Computed values

In2AlN3 in P6_3mc (no spin) was studied in r²SCAN, where its atomic volume equals 13.8 Å³/atom. As measured, BaCuV2O7 (Pnma) has a volume of 14.17 Å³/atom (diffraction). Within r2SCAN+U, BaCuV2O7 in Pnma is found to have an atomic volume of 14.2 Å³/atom. Sr4Ni3C5 (401) in C2/m (no spin) was studied in r²SCAN, where its vacuum work function equals 2.63 eV. Within r²SCAN, the (010) surface of MgAl2GeN4 in Pmn21 is found to have a surface energy γ of 1.99 J m⁻².